formula & space group & system & observed & theory & volume [Å^3/atom] \\
\hline
FeGa2S4 & P-3m1 & no spin & FeGa2S4 (P-3m1): volume 19.91 Å³/atom (diffraction) & rev-vdW-DF2 & 18.7 \\
rhombohedral Zr$_2$Ti$_2$C$_3$N & R$\bar{3}$m & - & - & SCAN+rVV10 & 11.4 \\